Computed values

At the r2SCAN meta-GGA level, the Ir-Ga-Pb compound Ir$_2$GaPb (No. 187) (remark: doubtful: it includes the strain energy of another functional's geometry) shows an E$_f$ of -0.01 eV/atom.

According to DFT (PBE), potassium silver oxide (KAgO) (No. 216) has a c$_{11}$ of 93.07 GPa, a c$_{12}$ of 15.52 GPa and a c$_{44}$ of -177.0 GPa.

At the DFT-LDA level, rutile TiO$_2$ (shear strain of +1.5% between the [100] and [001] directions) shows a computed minimum vertical band gap of 1.847 eV. Measurements on unstrained TiO2 (rutile, P42/mnm) find a smallest direct gap of 3.2 eV.

At the WC level, the Ni-Fe-Pt compound NiFe$_5$Pt$_2$ (No. 65) shows a computed E$_{gap}$ of 0.00 eV.

According to DFT (PBEsol), Al2SbBi (R3m) has an electron effective mass of 0.03 mₑ.

According to HSE06@PBE, Ga4Br7 (R-3m) has a computed E$_{gap}$ of 2.87 eV.

According to WC, La2AsO2 (I4/mmm) has a DOS within ~0.2 eV of E$_F$ of 0.229 states/eV per atom.

At the SCAN level, SnSi2C3 (I-4m2) (-1.2% biaxial strain in the (001) plane) shows an electron effective mass of 0.29 mₑ.

At the LDA (VWN) level, rammelsbergite (NiAs$_2$) (No. 58) (biaxially strained by +2.4% in the (001) plane, cell otherwise fixed) shows a DOS within ~0.2 eV of E$_F$ of 0.428 states/eV per atom.

According to DFT (PBEsol), TiV2RuO6 (R3) has a DOS within ~0.2 eV of E$_F$ of 0.482 states/eV per atom, a spin polarization near the Fermi level of 72.32 % and a highest spin magnetic moment among all atomic sites of 1.661 μB.

At the r2SCAN meta-GGA level, CsLaZr2O6 (Amm2) shows a reciprocal of the direction-averaged inverse hole effective mass of 1.408 mₑ.

At the DFT (PBEsol) level, α-CsCl (No. 221) (-1.5% biaxial strain parallel to (111)) shows a static dielectric constant of 8.0. When unstrained CsCl (Pm-3m) is measured, the static permittivity is 6.95.

According to PET-OMat-S (machine-learned potential), ordered In$_{0.75}$Al$_{0.25}$As (No. 8) (remark: without LO-TO splitting) has a highest-frequency Γ mode without LO–TO splitting of 317 cm^-1.

At the PBE+D3(BJ) level, CdI2-type SnSe$_2$ shows a cell volume per atom of 25.5 Å^3/atom. In the lab, SnSe2 (P-3m1) shows a volume of 25.64 Å³/atom (diffraction).

According to DFT (PBE), the Ag-Cu-Sn compound Ag$_{11}$CuSn$_4$ (No. 6) (-2% biaxial strain parallel to (001)) has a cell parameter a of 5.113 Å, a cell parameter along the b axis of 4.699 Å, a c lattice constant of 12.52 Å, a ρ$_{calc}$ of 9.523 g/cm^3, an average distance from each atom to its closest neighbor of 2.910 Å and a d$_{min}$(Ag–first shell) of 2.865 Å.

According to DFT (PBEsol), delta′-Ti$_2$N (+2% biaxial strain parallel to (100)) has a computed E$_{gap}$ of 0.00 eV.

According to LAK, ordered W$_{0.5}$Mo$_{0.5}$Si$_2$ (No. 3) has a cell volume per atom of 13.5 Å^3/atom.

At the DFT (PBEsol) level, GeHfO$_4$ (No. 11) (ε = +3% along [100], all other strain components zero) shows an electron effective mass of 0.68 mₑ.

At the GLLB-SC level, GaAl$_2$BAs$_4$ (No. 8) (uniaxial [100] strain of +0.8%) shows a computed E$_{gap}$ of 0.63 eV.

At the DFT (PBE) level, the Fe-Ru compound FeRu (No. 123) (uniaxial [100] strain of -0.5%) (remark: doubtful) shows a cell volume per atom of 12.1 Å^3/atom.

According to DFT (PBEsol), CuBiTe2 (R-3m) has a cell volume per atom of 25.7 Å^3/atom.

According to DFT (PBE), barium titanium manganese oxide (Ba$_2$TiMnO$_6$) (No. 225) (remark: not the ground state) has a highest spin magnetic moment among all atomic sites of 2.702 μB.

At the DFT-LDA level, MoPtTe4 (P-6m2) shows a cell volume per atom of 24.1 Å^3/atom.

According to PET-OMat-S+D3(BJ) (machine-learned potential), YScInN3 (Cmcm) has a transverse sound velocity v$_t$ of the polycrystalline aggregate of 4.205 km s⁻¹ and a Debye temperature from elastic constants of 592.6 K.

At the rigid-ion Morse (force field) level, barium strontium zirconium oxide (BaSrZr$_2$O$_6$) (No. 38) (uniaxial [001] strain of -0.5%) (remark: doubtful) shows a cell volume per atom of 14.5 Å^3/atom.

At the DFT (PBEsol) level, Ga2AlBN4 (Pm) (-1% biaxial strain in the (001) plane) shows a maximum first-shell bond length around nitrogen of 1.928 Å and a strain along the (001) plane normal of 0.505 %.

According to DFT (PBEsol), ordered Zr$_{0.5}$Ti$_{0.5}$N (No. 187) has an E$_f$ of -1.83 eV/atom.

At the DFT (PBEsol) level, sodium tin arsenide (NaSn$_2$As$_2$) (No. 166) (uniaxial [1$\bar{1}$00] strain of +2.4%) shows a cell volume per atom of 25.6 Å^3/atom. As measured, unstrained NaSn2As2 (R-3m) has a volume of 25.55 Å³/atom (diffraction).

At the DFT (PBEsol) level, tin zirconium titanium oxide (Sn$_2$ZrTiO$_6$) (No. 25) (uniaxial [010] strain of -3%) shows a cell volume per atom of 13.5 Å^3/atom.

At the DFT (PBEsol) level, TeSe (No. 1) (P1 ordering, 67% unlike pairs) shows an E$_f$ of -0.01 eV/atom.

According to PBE0@PBE, Ga$_5$AlP$_3$As$_3$ (No. 6) (+1.2% biaxial strain parallel to (010)) has a computed E$_{gap}$ of 2.20 eV.

According to DFT (PBE), rocksalt NaCl has a computed minimum vertical band gap of 5.001 eV. In experiments on NaCl (Fm-3m), the band gap is 8.6 eV (298 K).